Within rSCAN, FePtPd2 in Fm-3m is found to have a magnetic moment of 1.0 μ_B/atom.
Measurements on unstrained MoTe2 (P63/mmc) find a smallest direct gap of 1.03 eV (room-temperature photoluminescence). 2H-MoTe2 in P63/mmc, No. 194 (+1% axial strain in the [11-20] direction) was studied in DFT (LDA), where its theoretical lowest direct bandgap equals 0.954 eV.
ordered Hf0.75Zr0.25O2 in Amm2, No. 38 was studied in HSE06@PBE, where its theoretical lowest direct bandgap equals 6.481 eV.
Fe3TeO6 in R3, No. 146 was studied in DFT (LDA), where its magnetic moment equals 0.4 μ_B/atom.
Within revPBE, MgZnAl4O8 in F-43m (remark: doubtful: it includes the strain energy of another functional's geometry) is found to have a ΔH_f of -2.7 eV per atom.
Sc2GeSi in Amm2 (+1% biaxial strain in the (001) plane, other dimensions held) was studied in DFT-PBEsol, where its N(E) within ~0.2 eV of E_F equals 0.514 states/eV per atom, its mean Fermi speed equals 4.381 10⁵ m/s, its E(ε) − E(0) equals 2.809 meV per atom and its mean in-plane stress σ_∥ (positive = tensile) equals 2.586 GPa.
Ir3In in Pm-3m, No. 221 was studied in MACE-MPA-0 (machine-learned potential), where its softest optical mode frequency at q = 0 (negative if unstable) equals 66.41 cm^-1.
Within GFN1-xTB (tight binding), β-Si3N4 in P63/m, No. 176 (at 3 gigapascals) is found to have a directional harmonic mean hole mass ⟨1/m_h*⟩⁻¹ of 1.656 mₑ.